According to SCAN, Y6InBiCO in F-43m, No. 216 has a DOS within ~0.4 eV of E_F of 0.612 states/eV per atom and a ΔH_mix relative to Y6InBiO2 (Fm-3m) and Y6InBiC2 (Fm-3m) of -23.60 meV per atom. At the GGA-PBEsol level, MoNi4 in I4/m, No. 87 shows a DOS within ~0.4 eV of E_F of 1.066 states/eV per atom and a highest Γ-point phonon frequency of the simulation cell of 277.8 cm⁻¹. According to rev-vdW-DF2, HfTaNb7 in Cm, No. 8 has a DOS within ~0.4 eV of E_F of 1.393 states/eV per atom. At the HSE06 level, AlSnSeS in Ima2, No. 46 shows a DOS within ~0.4 eV of E_F of 0.254 states/eV per atom, a highest Γ-point phonon frequency of the simulation cell of 469.4 cm⁻¹ and a ΔH_mix relative to AlSnS2 (I4/mcm) and AlSnSe2 (I4/mcm) of -1.399 meV per atom. According to optB88-vdW, Hf5Cd in P4/mmm, No. 123 has a DOS within ~0.4 eV of E_F of 1.148 states/eV per atom. According to OFR2, Co3NiTe8 in R-3, No. 148 has a DOS within ~0.4 eV of E_F of 0.690 states/eV per atom. At the optB86b-vdW level, MnP-type ZrTe shows a DOS within ~0.4 eV of E_F of 0.491 states/eV per atom. According to LDA, Rh2CuAl9 in P-3m1, No. 164 has a DOS within ~0.4 eV of E_F of 0.422 states/eV per atom. At the HSEsol level, L10 MnPd in P4/mmm, No. 123 shows a DOS within ~0.4 eV of E_F of 0.236 states/eV per atom and a largest atomic spin magnetic moment of 4.458 μB. In experiments on MnPd (CuAuI type, P4/mmm), the ordered moment is 4.4 μB (for Mn, 298 K, neutron diffraction). At the PBEsol+D3(BJ) level, Au10ZnAg in C2/m, No. 12 shows a DOS within ~0.4 eV of E_F of 0.287 states/eV per atom. At the HSE06 level, RhAu3 in Pm-3m, No. 221 shows a DOS within ~0.4 eV of E_F of 0.614 states/eV per atom. According to r²SCAN, TaVNb2W2C6 in Amm2 has a DOS within ~0.4 eV of E_F of 0.459 states/eV per atom and a highest Γ-point phonon frequency of the simulation cell of 673.2 cm⁻¹. According to r²SCAN, Ti8NbVCo2 in I4/mmm, No. 139 ((001) in-plane biaxial strain of +3%, no out-of-plane cell relaxation) has a DOS within ~0.4 eV of E_F of 1.572 states/eV per atom. At the vdW-DF-cx level, PdPtZn10 in C2/m, No. 12 shows a DOS within ~0.4 eV of E_F of 0.248 states/eV per atom. According to HSEsol, Nb2Ag in P4/nmm, No. 129 has a DOS within ~0.4 eV of E_F of 0.588 states/eV per atom. At the HSE12s level, CdAu5Ag2 in Immm shows a DOS within ~0.4 eV of E_F of 0.251 states/eV per atom and a ΔH_mix relative to Au3Ag (Cmmm) and Cd3Ag (Cmmm) of -70.24 meV per atom. According to HSE06, C2GeSi9 in P3m1, No. 156 has a DOS within ~0.4 eV of E_F of 0.044 states/eV per atom, a G_VRH of 76.45 GPa, a Hill Young's modulus E_H of 186.5 GPa, a C11 of 205.8 GPa, a C12 of 55.73 GPa and a C13 of 46.59 GPa. According to HSE06, Ti2WC2Si in P3m1 has a DOS within ~0.4 eV of E_F of 0.307 states/eV per atom. According to HISS, La3YSc4Sb4 in I4mm, No. 107 has a DOS within ~0.4 eV of E_F of 0.615 states/eV per atom. At the N12 level, In in Cmcm, No. 63 shows a DOS within ~0.4 eV of E_F of 0.468 states/eV per atom, a directionally averaged bare plasma frequency of 10.16 eV and an orientationally averaged ρλ figure of merit of 7.271 10⁻¹⁶ Ω m². In experiments on In (I4/mmm), the plasma energy is 10.9 eV (unrestricted Drude plus two-Lorentz fit). According to HSE03, Zr8Co2NiPt in P422, No. 89 has a DOS within ~0.4 eV of E_F of 0.956 states/eV per atom. At the BLYP level, ZrNb2N3 in P-6m2, No. 187 shows a DOS within ~0.4 eV of E_F of 0.333 states/eV per atom. According to LDA, SrAg4Zn in P-6m2, No. 187 (remark: doubtful) has a DOS within ~0.4 eV of E_F of 0.377 states/eV per atom. According to HSE06, Mg6NiPtPd4 in I4/mmm, No. 139 (ε_[001] = +1.6%, uniaxial) has a DOS within ~0.4 eV of E_F of 0.234 states/eV per atom, an energy difference ΔE with respect to the unstrained lattice of 1.070 meV per atom and a uniaxial normal stress (compression negative) of 1.427 GPa.